Simulation summary

compound	symmetry	system	functional	calculated smallest direct gap [eV]	measured
2H-molybdenum ditelluride	P6$_{3}$/mmc	atomically thin sheet, number of layers: 2	vdW-DF-cx	1.056	bulk MoTe2 (P63/mmc): smallest direct gap 1.06 eV (spectroscopic ellipsometry)
HfZrSSe$_{3}$	Pm	atomically thin sheet, 1-layer	HSE06@PBE	1.412	-
GeSi$_{2}$	C2/m	-	PBEsol	0.950	-
Be$_{3}$Zn$_{3}$S$_{4}$Se$_{2}$(010) slab	Cm	d$_{slab}$ = 16.8 Å	HSE06@PBE	3.950	-